MgReB4 (Pbam), non-spin-polarized / r²SCAN+rVV10 / mass density: 7.36 g/cm3 / cohesive energy E_c: 6.01 eV/atom / N(E_F): 0.235 per eV per atom
KSrBi (Pnma), (101) slab / r²SCAN+rVV10 / E_surf: 0.5 J/m2
Sc6O5N (P4/mmm), (112) slab / r2SCAN / E_surf: 1.4 J/m2
AlB2-type TaB2 (P6/mmm) / r2SCAN / r.m.s. velocity on the Fermi surface: 9.96 10⁵ m/s / unscreened plasma frequency along a: 9.35 eV / plasma frequency along the b axis: 9.35 eV / ħω_p,c: 9.64 eV
ordered Cs0.5Rb0.5KPdP2 (Amm2) / r²SCAN+rVV10 / magnetization M: 0.0 Bohr magnetons per atom
Pb2YAgTe4 (Cmmm) / r²SCAN+rVV10 / mass density: 7.38 g/cm3 / decomposition energy (negative if stable): 53 meV atom⁻¹ / cohesive energy E_c: 3.70 eV/atom
(SF3)(BF4) (Pnma) / r²SCAN+rVV10 / atomic volume: 12 A^3/atom [experiment: volume = 13.77 Å³/atom (diffraction)]
RhIrB2 (P-6m2) / r²SCAN, Reuss's bound at 300 K / bulk modulus in the Reuss approximation at room temperature from the r2SCAN meta-GGA: 290.9 GPa
Cu2AlRhO4 (P-3m1) / HSE06 / HSE06 integrated intensity of the strongest infrared band: 1523 km/mol per formula unit / HSE06 total integrated infrared absorption intensity per unit volume: 51.97 km/mol per Å³ / HSE06 intensity of the strongest IR band as a share of the total IR intensity: 34 % / frequency of the highest optical mode at Γ calculated with the HSE06 hybrid functional, neglecting LO–TO splitting: 774 cm-1
NaGaSb4 (Pnma), temperature: 600, bands: hse06, carriers: electrons, doping: 19 / AMSET without the carriers' screening of phonons (r²SCAN's bands fitted to HSE06's, with spin-orbit coupling) / AMSET-calculated electron mobility μ_e at 600 K: 71 cm²/Vs / AMSET electron mobility along the second-best axis at 600 K: 89 cm²/Vs / Fröhlich scattering fraction for electrons in the impurity-free crystal at 600 K: 87 % / inverse electron lifetime due to polar phonons in the impurity-free crystal at 600 K: 53.8 per ps / electron mobility at n = 10¹⁹ cm⁻³ and 600 K (AMSET): 58 cm²/Vs / electrical conductivity σ calculated with AMSET for 10¹⁹ cm⁻³ electron doping at 600 K: 94 S/cm
MgS (P42/mnm) / r2SCAN / heat of formation: -1.6 eV/atom [experiment: MgS (Fm-3m): formation enthalpy = -84.39 kcal/mol (298 K)]
ScInSeS (R3m) / HSE06+D3 / atomic volume: 23 A^3/atom